{"compound": "AgCuNiSn(110) surface", "space_group": "F-43m", "system": "8.9 Å slab", "method": "PBE", "work function [eV]": 4.3}
{"compound": "InGaSSe", "space_group": "R3m", "system": "sheet, 1 layer", "method": "PET-OMAD-S+D3(BJ) (machine-learned potential)", "cleavage energy [J/m2]": 0.5}
{"compound": "YScAl2Ga2N6", "space_group": "Pmm2", "method": "PET-OMAD-S (machine-learned potential)", "highest zone-centre vibration of the computed cell [cm⁻¹]": 721.1}
{"compound": "In6SbAs2P3(10-10) surface", "space_group": "P31m", "system": "19.5 Å slab", "method": "PBEsol", "ionization energy [eV]": 4.8}
{"compound": "Cd4S2SeTe", "space_group": "Cm", "system": "(010) surface, 6.4 Å film", "method": "HSE06@PBE", "ionization energy [eV]": 6.2}
{"compound": "In3Te4", "space_group": "R-3m", "system": "two-dimensional structure, 2-layer", "method": "PBE", "density of states within about 0.2 eV of the Fermi level [states/eV per atom]": 0.220}
{"compound": "Au3Cu", "space_group": "Cmmm", "system": "platinum substituting for copper, doped with 25% platinum", "method": "PBEsol", "density of states within about 0.4 eV of the Fermi level [states/eV per atom]": 0.305}
{"compound": "Fe(001) surface", "space_group": "Fm-3m", "system": "13.6 Å slab", "method": "PBEsol", "remark": "doubtful", "work function [eV]": 5.0, "experiment": "Fe (bcc, Im-3m): work function = 4.68 eV (single crystal, (001) face)"}
{"compound": "gamma-InSe", "space_group": "R3m", "system": "two-dimensional structure, 1-layer", "method": "vdW-DF-cx", "electron affinity [eV]": 4.3, "experiment": "InSe (layered, R3m): electron affinity = 4.45 eV (few layers)"}
{"compound": "NaCl(001) surface", "system": "14.0 Å slab", "method": "PBE", "ionization energy [eV]": 6.7, "experiment": "NaCl (Fm-3m): ionisation energy = 9 eV"}
{"compound": "ordered Cd0.5Hg0.5S", "space_group": "P-4m2", "method": "Stillinger-Weber (force field)", "shear modulus (Hill average) [GPa]": 32.34, "Young's modulus (Hill average) [GPa]": 83.16, "energy of mixing from HgS and CdS in the F-43m structure [meV/atom]": 0.052, "Poisson's ratio (Hill average)": 0.286, "longitudinal speed of sound in a polycrystal [km/s]": 4.148, "transverse speed of sound in a polycrystal [km/s]": 2.272}
{"compound": "Ge5Si", "space_group": "P2_1", "system": "manganese substituting for silicon, substituted fraction x = 1/4", "method": "PBEsol", "remark": "doubtful", "substitution energy [eV]": 1.9}
{"compound": "Hf2TiNb3N6", "space_group": "P3m1", "system": "neutral titanium vacancy, 48-atom simulation cell", "method": "r2SCAN", "density of states within about 0.4 eV of the Fermi level [states/eV per atom]": 0.304}
{"compound": "TaWO4", "space_group": "Cmmm", "system": "bromine substituting for oxygen (next to 2 Ta and 1 W), doped with 6.25% bromine", "method": "r2SCAN", "remark": "doubtful: a reported test of magnetic order or of stability may not show what is said of it", "density of states within about 0.4 eV of the Fermi level [states/eV per atom]": 0.429}
{"compound": "Mn3Ge", "space_group": "P6_3/mmc", "system": "neutral manganese vacancy, 24-atom simulation cell", "method": "PBEsol", "density of states within about 0.4 eV of the Fermi level [states/eV per atom]": 1.246, "spin polarisation near the Fermi level [%]": 32.82, "net spin moment of the cell [μB]": 25.46, "largest spin moment on one atom [μB]": 1.824}
{"compound": "BaS2", "space_group": "C2/c", "method": "LDA", "calculated band gap [eV]": 1.4, "experiment": "BaS2 (C2/c): band gap = 2.72 eV (nanostructure, diffuse reflectance)"}
{"compound": "zinc-blende GaSb", "space_group": "F-43m", "system": "neutral Sb-on-Ga antisite, 32-atom cell, Ga-rich", "method": "PW91", "remark": "doubtful: it includes the strain energy of another functional's geometry", "formation energy [eV]": 2.2}
{"compound": "alpha-CuInSe2(110) surface", "system": "4.1 Å slab", "method": "PET-OMAD-S (machine-learned potential)", "surface energy [J/m2]": 0.3}
{"compound": "MoGeSi(010) surface", "space_group": "Cmmm", "system": "4.0 Å slab", "method": "PBE", "surface energy [J/m2]": 1.7}
{"compound": "Sb2Te2S", "system": "two-dimensional structure", "method": "HSE06+D3(BJ)", "calculated band gap [eV]": 1.0}
{"compound": "demicheleite-(Br) (BiSBr)", "system": "neutral bromine antisite on the sulfur site, relative to the pure elements, supercell of 24 atoms", "method": "LDA", "remark": "doubtful: it includes the strain energy of another functional's geometry", "formation energy [eV]": 0.3}
{"compound": "ordered Al0.25In0.75N", "space_group": "P-43m", "method": "revTPSS", "energy of mixing from AlN and InN in the F-43m structure [meV/atom]": 32.79}
{"compound": "AlB2-type MgB2", "space_group": "P6/mmm", "system": "(11-20) surface, 10.6 Å film", "method": "vdW-DF-cx", "work function [eV]": 4.3}
{"compound": "C54 TiGe2(100) surface", "system": "8.7 Å slab", "method": "WC", "density of states within about 0.2 eV of the Fermi level [states/eV per atom]": 0.634}